Calculated properties

PtF4 in I41md by BLYP → calculated direct gap E_g,dir 1.072 eV
orthorhombic RbHg2GaTe4 in No. 23 by evGW@r2SCAN → calculated direct gap E_g,dir 2.449 eV
ilmenite ZnSnO3, uniaxial [0001] strain of +1% by PBE0@PBE → calculated direct gap E_g,dir 4.128 eV [measured: unstrained ZnSnO3 (R-3): optical gap = 3.7 eV (at an unstated temperature, by optical absorption)]
cubic ZnTe in No. 216 by DD-PBE0 → calculated direct gap E_g,dir 1.832 eV [measured: band gap = 2.26 eV (cubic, 300 K)]
tetragonal CaTiPb2O6 in No. 99, (001) biaxial strain, ε = +1.5% by HSE06 → calculated direct gap E_g,dir 2.929 eV
rhombohedral KAg2PCl6 in No. 146, (0001) biaxial strain, ε_∥ = +3%, ε_⊥ = 0 by r2SCAN50 → calculated direct gap E_g,dir 6.807 eV
orthorhombic NaCuSe in No. 67 by HSE06 → calculated direct gap E_g,dir 3.271 eV, median energy of optical transitions 6.021 eV
HgCl2 in Pnma, +4.5% biaxial strain in the (100) plane by evGW0@r2SCAN → calculated direct gap E_g,dir 6.130 eV [measured: unstrained HgCl2 (Pnma): optical gap = 4.45 eV (300 K, optical absorption edge)]
tetragonal SrSnSe2 in No. 123 by LDA (remark: doubtful: the gap is so narrow that the bands may be crossed or inverted) → calculated direct gap E_g,dir 0.071 eV
monoclinic Zn2Sb2O7 in No. 12, uniaxial [001] strain of -1.2% by r2SCAN50 → calculated direct gap E_g,dir 6.948 eV
tetragonal CdHgSi2P4 in No. 82 by SOGGA11 → calculated direct gap E_g,dir 1.005 eV
rhombohedral Mg3ZnSTe3 in No. 160 by PBEsol → calculated direct gap E_g,dir 1.343 eV
trigonal BaTiSe3 in No. 156 by GW (G₀W₀@PBEsol) → calculated direct gap E_g,dir 1.359 eV [measured: BaTiSe3 (P31c): band gap = 0.2 eV (lowest absorption edge in polarised infrared transmission)]
Cu2ZnTiS4 in I-4 by PBEsol → calculated direct gap E_g,dir 1.068 eV
orthorhombic Cs4Pb2Cl4IBr3 in No. 38 by HSE06 → calculated direct gap E_g,dir 3.304 eV, directionally averaged hole effective mass (harmonic mean) 0.416 m₀, median energy of optical transitions 8.028 eV
monoclinic CaBiSe2Br in No. 12, (001) biaxial strain, ε = +1.5% by HSE06 → calculated direct gap E_g,dir 2.439 eV